crystal & symmetry & system & theory & remark & result & observed \\
\hline
(111) Mg6Ga2N surface & #225 & 19.8-Å-thick slab & hybrid DFT (HSE06) & doubtful: it includes the strain energy of another functional's geometry & surface formation energy 0.7 J/m² & - \\
(010) MnFe2Co3 surface & #65 & 6.0-Å-thick slab & MEAM (force field) & - & surface formation energy 2.1 J/m² & - \\
(10-11) Pt3Zn2 surface & #166 & 9.7-Å-thick slab & DFT (LDA) & - & electron work function 4.8 eV & - \\
ScTiIrNi & #216 & - & DFT (PBEsol) & - & C44 64.60 GPa; ν (Hill average) 0.384; vL (polycrystal) 4.943 km/s; shear sound speed (polycrystalline) 2.143 km/s; Debye temperature from elastic constants 293.3 K & - \\
NiTa2O6 & P42/mnm & (001) surface, 4.5 Å film & PBEsol+DMFT & - & long-time d-shell moment in the paramagnet (maximum over sites) 1.934 μB; instantaneous d-shell moment (maximum over sites) 1.954 μB & - \\
(110) NbCo2Cu surface & #225 & 8.2-Å-thick slab & DFT (r2SCAN) & - & electronic density of states near the Fermi level (within about 0.2 eV) 0.759 states/eV per atom & - \\
MgScPtCu & #216 & Pd_Pt, sublattice concentration 1/8 & DFT (r2SCAN) & - & a-axis lattice constant 6.398 Å; mean dopant-site bond length (CN = 8) 2.781 Å; relative change in mean atomic volume 0.131 % & - \\
monoclinic TaTe2 & #12 & Se_Te (site 3 of 3), sublattice concentration 1/18 & PET-OMat-S (machine-learned potential) & doubtful: it includes the strain energy of another functional's geometry & energy of substitution -0.7 eV & - \\
InGaAlP3 & Pmm2 & - & SG4 & - & theoretical energy gap 1.4 eV & - \\
SrNb2O6 & #14 & Se_O (site 5 of 6), sublattice concentration 1/24 & hybrid DFT (HSE06) & - & a-axis lattice constant 7.732 Å; cell parameter along the b axis 5.721 Å; lattice constant c 11.27 Å; mean dopant-site bond length (CN = 2) 2.484 Å; relative change in mean atomic volume 4.744 % & - \\
SrPbH6 & #148 & - & r2SCAN-L & - & optical reflectivity at a wavelength of 589 nm 29.40 %; index of refraction n for 589 nm light 3.229; k at 589 nm 0.641; index of refraction n for 193 nm light 1.855; k at 193 nm 1.638 & - \\
(100) ordered PbS0.6Se0.2Te0.2 surface & #44 & 8.5-Å-thick slab & DFT (LDA) & - & ionization energy 4.6 eV & - \\
Tl2MnSnCl6 & R-3 & - & SevenNet-0 (machine-learned potential) & not the ground state & enthalpy of formation -1.1 eV per atom & - \\
NaSr2O6I & Fm-3m & - & hybrid DFT (HSE06) & - & theoretical energy gap 3.7 eV & - \\
ZnO & #87 & - & DFT (r2SCAN) & - & volume per atom 14 Å^3/atom & ZnO (P63mc): volume 11.90 Å³/atom (293 K, diffraction) \\
GaAl3P3Bi & #160 & - & hybrid DFT (HSE06) & - & bulk modulus B0 75 GPa & - \\
MgCoAs & #62 & - & DFT (r2SCAN) & - & volume per atom 14 Å^3/atom & - \\
TiCu2Ni3 & Imm2 & - & optB88-vdW & - & electronic density of states near the Fermi level (within about 0.4 eV) 0.772 states/eV per atom; mixing enthalpy with respect to F-43m TiCu5 and F-43m TiNi5 6.665 meV atom⁻¹ & - \\
PdCu5Zn6 & #65 & V_Cu^{0} (site 2 of 3), 36-atom supercell & DFT (PBEsol) & - & electronic density of states near the Fermi level (within about 0.4 eV) 0.297 states/eV per atom & - \\
(110) MgRhSb surface & #216 & 10.9-Å-thick slab & DFT (r2SCAN) & - & electron work function 4.2 eV & - \\
(11-20) FeCo7 surface & #187 & 6.1-Å-thick slab & DFT (r2SCAN) & - & magnetic moment per atom 2.0 μB per atom & - \\
NbCo4Cu & F-43m & neutral Co-on-Cu antisite, 24-atom cell & DFT (r2SCAN) & - & electronic density of states near the Fermi level (within about 0.4 eV) 0.994 states/eV per atom; spin polarization P close to the Fermi level -50.53 %; total spin moment ms of the cell 23.91 μB; maximum local spin moment 1.782 μB & - \\
(100) Ti2Ge surface & #129 & 11.0-Å-thick slab & HSEsol & - & electronic density of states near the Fermi level (within about 0.2 eV) 0.895 states/eV per atom & - \\
(110) RhZnSb surface & #216 & 4.3-Å-thick slab & MVS & - & electron work function 4.5 eV & - \\